Calculated properties

formula	symmetry	system	theory	remark	result	experiment
GdZn3As3	Pnma	-	PBE+U	-	largest on-site spin moment 6.890 Bohr magnetons	-
ordered Cs0.5Na3.5CoO3	C2/m	-	PBE+U	-	largest on-site spin moment 2.560 Bohr magnetons	-
ilmenite-type manganese metastannate	-	-	PBEsol	-	largest on-site spin moment 4.397 Bohr magnetons	-
NiPd	Pmmn	magnetic moments reversed on every other (110) plane	LDA	-	largest on-site spin moment 0.001 Bohr magnetons; relative energy E_rel (FM-initialized state taken as zero) 51.80 meV per Ni atom	-
Cr6CaSr2O12	P-6	-	r2SCAN	-	largest on-site spin moment 2.940 Bohr magnetons	-
Mn8La6Mg15C	Fm-3m	-	PBE	-	largest on-site spin moment 3.960 Bohr magnetons	-
PbMnRbF7	Cmcm	-	PBE+U	-	largest on-site spin moment 4.620 Bohr magnetons	-
chromium(III) oxychloride	-	two-dimensional (2D) nanosheet	PBE	-	largest on-site spin moment 2.805 Bohr magnetons	-
W5V5Si6	Cm	-	PBE	-	largest on-site spin moment 0.000 Bohr magnetons	-
VCdCuF6	P-31c	-	PBE+U	-	largest on-site spin moment 1.990 Bohr magnetons	-
PbCoTaO5	C2/c	-	r2SCAN	-	largest on-site spin moment 2.950 Bohr magnetons	-
Ni3Na2RbF9	P63/mmc	-	PBE+U	-	largest on-site spin moment 1.820 Bohr magnetons	-
MnTiSr2O6	P4/mmm	-	PBEsol	not the ground state	largest on-site spin moment 2.570 Bohr magnetons	-
BaFe2SnO6	R3	-	SCAN	-	largest on-site spin moment 3.973 Bohr magnetons	-
VTiO4	Pmn21	sheared by +6.75% between the [001] and [100] axes	PBEsol	-	largest on-site spin moment 0.626 Bohr magnetons; E_strained − E_unstrained 11.26 meV per atom; τ 3.327 GPa	-
NiCO3	R-3c	-	r2SCAN	-	largest on-site spin moment 1.681 Bohr magnetons	ordered moment 1.9 μB (for Ni, at 4.5 K, by neutron diffraction, on a powder)
NbNiO4	Immm	in the FeNbO4 lattice	HSE06	-	largest on-site spin moment 0.958 Bohr magnetons	-
Ga4Mn	Im-3m	biaxially strained by +1.2% in the (001) plane	PBE	-	largest on-site spin moment 1.448 Bohr magnetons	Ga4Mn (Im-3m): ordered moment 0.8 μB (for Mn, at 1.5 K, by neutron powder diffraction, on a polycrystal)
SrSbFeMnO6	R3	-	HSEsol	-	largest on-site spin moment 4.144 Bohr magnetons	-
LiCrPBr	P3m1	+1.5% biaxial strain in the (0001) plane	HSE06	-	largest on-site spin moment 3.285 Bohr magnetons	-
rutile-type manganese(II) fluoride	-	-	r2SCAN	-	largest on-site spin moment 4.245 Bohr magnetons	ordered moment 5 μB (rutile, for Mn)
RuPbO3	Pm-3m	under an applied pressure of 7.5 GPa	HSE06	-	largest on-site spin moment 1.092 Bohr magnetons	-
In2AgCoBa	I4mm	-	PBE	doubtful	largest on-site spin moment 0.747 Bohr magnetons	-
V13MnCo12	R-3m	-	PBE	-	largest on-site spin moment 0.000 Bohr magnetons	-